TPSS run on PtGe₂ [Pnnm, no. 58] finished: enthalpy of formation = -0.34 eV atom⁻¹
PET-OMat-S+D3(BJ) (machine-learned potential) run on W3MoS2Se6 [P3m1], +1.5% biaxial strain in the (0001) plane finished: atomic volume = 19.7 Å³/atom
HISS run on WSTe [R3m, no. 160] finished: calculated lowest direct bandgap = 2.091 eV
rVV10 run on SnHf₂Se₄Te₂ [P3m1, no. 156] finished: elastic modulus C33 = 38.33 GPa, elastic modulus C44 = 6.46 GPa, ν_VRH = 0.295
r²SCAN run on Al₃As₂Sb [P6₃mc, no. 186] (remark: without LO-TO splitting) finished: highest-frequency Γ mode without LO–TO splitting = 383 cm^-1
PET-OMat-S (machine-learned potential) run on PtScMg [Cmcm, no. 63], -4.5% (001) biaxial strain, out-of-plane dimension fixed finished: frequency of the lowest Γ-point optical mode (negative values denote imaginary frequencies) = 70.04 cm^-1
PET-OMat-S (machine-learned potential) run on Rh6SnSb [Fm-3m] finished: longitudinal wave velocity of the polycrystalline aggregate = 5.186 km s⁻¹, aggregate shear-wave velocity V_S = 2.767 km s⁻¹, θ_D from the mean sound velocity = 369.1 K
MACE-MPA-0 (machine-learned potential) run on BiInY₆C₂ [Fm3̄m, no. 225] finished: atomic volume = 23.5 Å³/atom
r²SCAN+D3(BJ) run on 2H-WS₂, external pressure of 4.5 GPa finished: volumetric change = -6.580 %
PBEsol run on SnGeC [P3m1, no. 156] finished: enthalpy of formation = 1.06 eV atom⁻¹
PBEsol run on Ru₂SrGeAs [I4mm, no. 107], +1% (001) biaxial strain finished: density of electronic states g(E) within roughly 0.2 eV on either side of the Fermi level = 0.488 states/eV per atom, E_strain = 2.682 meV atom⁻¹, mean in-plane stress (negative in compression) = 2.304 GPa
HISS run on LuCs₃BrCl₅ [P1, no. 1] finished: calculated lowest direct bandgap = 6.583 eV
r²SCAN run on trirutile-type Ta₂MgO₆, -1.5% (001) biaxial strain finished: calculated lowest direct bandgap = 3.565 eV [experiment: unstrained Ta2MgO6 (P42/mnm): band gap = 4.28 eV (absorption edge in optical transmission)]
LAK run on GaMnV [I4mm, no. 107], ε_[001] = +0.75%, uniaxial finished: atomic volume = 13.1 Å³/atom
MACE-MPA-0 (machine-learned potential) run on GaGe₂Sb [I4̄2d, no. 122], external pressure of 6 GPa (remark: without LO-TO splitting) finished: highest-frequency Γ mode without LO–TO splitting = 293 cm^-1
PET-MAD-S 1.6 (machine-learned potential) run on TlGaMgSe₂Te₂ [C2, no. 5], +1.5% shear deformation between [001] and [010] finished: E_strain = 0.472 meV atom⁻¹, stress in shear = 0.323 GPa
HSEsol+SOC run on ordered RuSi₀.₅Ge₁.₅ [P3m1, no. 156], in the Sn₂SiGe₃ lattice finished: calculated energy band gap = 0.00 eV
PET-MAD-S 1.6 (machine-learned potential) run on Cd₃Zn₂MgSe₃Te₃ [Cm, no. 8] finished: compression modulus = 43 GPa
r²SCAN+D3(BJ) run on CaMg2Se3 [Immm] finished: enthalpy of formation = -1.75 eV atom⁻¹
r²SCAN+rVV10+SOC run on HgCs₂GeSe₄ [I4̄2m, no. 121], ε_[110] = -3.6%, uniaxial finished: atomic volume = 31.5 Å³/atom
r²SCAN run on KSbS₂ [P3̄m1, no. 164] finished: calculated energy band gap = 0.92 eV [experiment: KSbS2 (C2/c): band gap = 1.67 eV (polycrystal, 300 K, database entry flagged as not calculated)]
HSE06 run on SiZr₂TiO₈ [Cmm2, no. 35] finished: theoretical density = 4.956 g/cm3, average nearest-neighbor distance = 1.890 Å, lattice parameter a = 6.490 Å, lattice parameter b = 6.544 Å, lattice constant c = 6.097 Å, average distance from the Si site to its 6 nearest neighbors = 1.823 Å
r²SCAN run on SnYLa₂N [P4/mmm, no. 123] finished: enthalpy of formation = -1.14 eV atom⁻¹
r²SCAN run on BaSi₂ [P6/mmm, no. 191], ε_[112̄0] = +1%, uniaxial finished: atomic volume = 25.1 Å³/atom [experiment: unstrained BaSi2 (P6/mmm): volume = 26.87 Å³/atom (diffraction)]